PBEsol gives YbNbO4 (space group I4_1/amd) a volume of 14 Å³/atom.
RPA@PBEsol gives Y2FeC2 (space group C2/m) (NSP calculation) (remark: doubtful: it includes the strain energy of another functional's geometry) an energy relative to the ferromagnetic start of -0.17 meV per Fe atom.
SevenNet-0 (machine-learned potential) predicts that Sc4Bi3Se (space group Pm-3m) (Immm order with 50% unlike pairs) has an energy of formation of -0.9 eV/atom.
HSE06 predicts that KAgO2 (space group Pmmm) has a lattice constant a of 2.973 Å, a lattice constant b of 3.668 Å, a lattice constant c of 5.898 Å, a density of 4.620 g/cm³, a mean distance to the nearest neighbour of 2.211 Å and a shortest distance from O to its first shell of neighbours of 1.993 Å.
PBEsol gives ordered CdSe0.2Te0.8 (space group I-4) an energy of formation of -0.4 eV/atom.
r²SCAN predicts that Mg2Zn2S3Te (space group Pmmm) has an energy of formation of -1.0 eV/atom.
r2SCAN+D3(BJ) gives C3H6S (space group P2_1/c) a hole mass (harmonic mean over directions) of 2.918 m_e.
HSE06 predicts that alpha-YC2 (-2% [110] uniaxial strain) has a density of states within about 0.2 eV of the Fermi level of 0.216 states/eV per atom, a mean Fermi velocity of 10.62 10⁵ m/s, an energy relative to the unstrained cell of 4.035 meV/atom and a uniaxial stress, positive in tension of -4.845 GPa.
rev-vdW-DF2 predicts that PtNb2Se6 (space group C2/m) ((010) in-plane biaxial strain of +1.6%) has a calculated band gap of 0.0 eV.
HSE06+D3(BJ) predicts that C14H12F12I2N2 (space group P-1) (under 6 GPa pressure) (remark: doubtful) has a mean electron mass of 5.30 m_e.
r²SCAN gives InLaS2 (space group R-3m) an energy of formation of -0.9 eV/atom.
SG4 gives Heusler Ni2CuSn ((111)-plane biaxial strain: -3%, cell clamped out of plane) a density of states within about 0.2 eV of the Fermi level of 0.499 states/eV per atom, a mean Fermi velocity of 6.534 10⁵ m/s, an energy relative to the unstrained cell of 32.97 meV/atom and a mean in-plane stress, positive in tension of -14.66 GPa.
PET-OMAD-S+D3(BJ) (machine-learned potential) predicts that YScGaN3 (space group Imm2) has an energy of formation of -1.4 eV/atom.
r2SCAN-L gives K2TcF6 (space group P-3m1) (on the lattice of Ag2TcF6) (remark: doubtful: the average over energy may be far from the value at the Fermi level itself, and can even change the other way) a density of states within about 0.2 eV of the Fermi level of 1.661 states/eV per atom.
rev-vdW-DF2 gives SiSe2 (space group P-3m1) an energy relative to the P21/c structure of 70.10 meV/atom.
HSE06 gives Sr2CdBi2 (space group Cmc2_1) (at the lattice parameters of Sr2MgBi2) a calculated band gap of 0.5 eV.
PET-OMat-S (machine-learned potential) predicts that Ti2ZrPd4Ge2Si2 (space group Immm) has a volume of 16 Å³/atom.
HSE06 gives Ti5Al4 (space group P6_3/mcm) (at the lattice parameters of Zr5Al4) a calculated band gap of 0.0 eV.
HSE06 predicts that Mg4Bi2N (space group I4/mmm) has an energy of formation of -0.4 eV/atom.
HSE06 gives MoS3 (space group Pnma) ((001) in-plane biaxial strain of +1.2%) a calculated band gap of 1.5 eV.
r²SCAN predicts that In3PAs2 (space group P-3m1) has an energy of formation of -0.1 eV/atom.
AM05 gives HfTi2Pt4Sb4 (space group Ama2) (remark: doubtful: it includes the strain energy of another functional's geometry) an energy of formation of -0.7 eV/atom.
rVV10 gives GeBi2Te4 (space group R-3m) (+2% biaxial strain in the (10-10) plane) (remark: doubtful) a mean electron mass of 0.13 m_e.
LDA predicts that InBAsSb (space group P4/mmm) has a volume of 19 Å³/atom.
LDA predicts that RbNiO6I (space group P312) (under 1.5 GPa pressure) has a mean electron mass of 1.97 m_e.
rSCAN gives Mn2SbBi (space group R-3m) a calculated band gap of 0.0 eV.
RPA@r2SCAN gives Au2BiSe (space group R-3m) (remark: doubtful: it includes the strain energy of another functional's geometry) an energy of formation of 0.1 eV/atom.
PBEsol predicts that MnO (space group R-3m) ((0001) in-plane biaxial strain of -1.2%) has a volume of 10 Å³/atom. Experimentally, unstrained MnO (Fm-3m) has a volume of 10.96 Å³/atom (diffraction).
HSE06+D3 gives C4H20Cl6Ir2O6 (space group P-1) (under 4 GPa pressure) a calculated band gap of 3.8 eV.
PBEsol gives Ba3ZrTi2O9 (space group Pmm2) (under 3 GPa pressure) a calculated band gap of 2.2 eV.
r²SCAN gives Sc2O3 (space group Pbca) (remark: without LO-TO splitting) a top optical phonon of 699 cm-1. Experiment gives Sc2O3 (Ia-3) a highest zone-centre phonon of 669 cm⁻¹ (powder, Raman).
PBEsol gives SrAg2Si2 (space group I4/mmm) ((001) in-plane biaxial strain of +2%) a volume of 20 Å³/atom. In experiments on unstrained SrAg2Si2 (I4/mmm), the volume is 20.11 Å³/atom (diffraction).